With r2SCAN, we obtain for Ti3MoSi2 in Fmm2 (-1% uniaxial strain along [010]) a calculated bandgap of 0.00 eV.
Calculations on Cs2TaOCl5 in I4mm with r2SCAN yield a calculated bandgap of 3.15 eV.
With PBEsol, we obtain for W4GaC2As in P-6m2 a calculated bandgap of 0.00 eV.
Calculations on magnesium metasilicate in Ibam with HSE06 yield a calculated bandgap of 6.14 eV. When MgSiO3 (enstatite, Pbca) is measured, the band gap is 8.8 eV (300 K, normal-incidence specular reflectance).
Calculations on Ca3PIBr2 in P4/mmm with B1WC yield a calculated bandgap of 2.26 eV.
With HSE06, we obtain for AgPt5 in P4/mmm (on the lattice of AgAl5) a calculated bandgap of 0.00 eV.
With TASK, we obtain for PbGeO4 in I-4m2 (lattice parameters set to SnGeO4 values) a calculated bandgap of 1.46 eV.
Calculations on Ag2SnGeBr6 in R3 with HSE06 yield a calculated bandgap of 3.59 eV.
With r2SCAN+D3(BJ), we obtain for scandium vanadate in P2/c a calculated bandgap of 2.22 eV. Measurements on ScVO4 (I41/amd) find an optical gap of 3.49 eV (77 K, lowest band of the luminescence excitation spectrum).
Calculations on RbKAu2SeS in Amm2 (+0.5% biaxial strain in the (001) plane) with TPSSh yield a calculated bandgap of 2.66 eV.
Calculations on hafnium diselenide in R-3m with HISS yield a calculated bandgap of 1.37 eV. Experiment gives HfSe2 (phase not stated) a band gap of 1.13 eV (indirect, bulk).
Calculations on Sc3AsS2Se4 in Cm (+1.5% [010] uniaxial strain) with HSE03 yield a calculated bandgap of 1.32 eV.
With r2SCAN+SOC, we obtain for YRhIn2 in Cmcm (+0.8% biaxial strain parallel to (100)) a calculated bandgap of 0.00 eV.
With HSE06, we obtain for CaCu in Cmcm a calculated bandgap of 0.00 eV.
Calculations on ordered Hf0.5Ti1.5TaN3 in P-6m2 with HISS yield a calculated bandgap of 0.00 eV.
Calculations on MgWRu2 in P4/mmm with HSE06 yield a calculated bandgap of 0.00 eV.
With HSEsol+SOC, we obtain for CuAl in P4mm a calculated bandgap of 0.00 eV. When CuAl (C2/m) is measured, the band gap is 0 eV (metallic, no gap).
With HSE06, we obtain for Cd7S2Se3Te2 in R3m a calculated bandgap of 0.80 eV.
Calculations on BaBi2O4 in C2/m with HSE06+D3(BJ) yield a calculated bandgap of 3.67 eV.
With HSE12s, we obtain for VPb2Br6 in C2/m a calculated bandgap of 3.08 eV.
Calculations on Hf3ZrSe8 in P-3m1 (at 4 GPa) with HSE06 yield a calculated bandgap of 0.54 eV.
With PBEsol, we obtain for ZnAlAsS in R3m (+3% biaxial strain parallel to (10-10)) a calculated bandgap of 0.79 eV.
With PBEsol, we obtain for ordered Mg0.2Cd0.8Te in Imm2 a calculated bandgap of 0.95 eV.
Calculations on CdSnSeO6 in P312 with B1WC yield a calculated bandgap of 2.65 eV.
With r2SCAN, we obtain for GaIn4As4N in Imm2 a calculated bandgap of 0.00 eV.
Calculations on CdGaAlSeS2Te in P1 with HISS yield a calculated bandgap of 3.00 eV.
Calculations on Ag2Zn in I4/mmm (-1.2% biaxial strain parallel to (100)) with HSE06 yield a calculated bandgap of 0.00 eV.
Calculations on ordered Ga0.75Al0.25N in I-42m (-3% [001] uniaxial strain) with mBJ yield a calculated bandgap of 3.41 eV. In experiments on Ga0.75Al0.25N (alloy), the optical gap is 4.2 eV (film, nanostructure, 10 K, approximate absorption edge, waveguide layer in GaN quantum dot heterostructure, photoluminescence excitation).
With HSE06, we obtain for RuW2C2N in Amm2 a calculated bandgap of 0.00 eV.
With HSE06, we obtain for ordered In0.2Ga0.8As0.8P0.2 in Imm2 a calculated bandgap of 1.27 eV.
With HISS, we obtain for TiPd2In in Fm-3m a calculated bandgap of 0.00 eV.
With HSE03, we obtain for Ti2TaPd3Ge3 in Amm2 a calculated bandgap of 0.00 eV.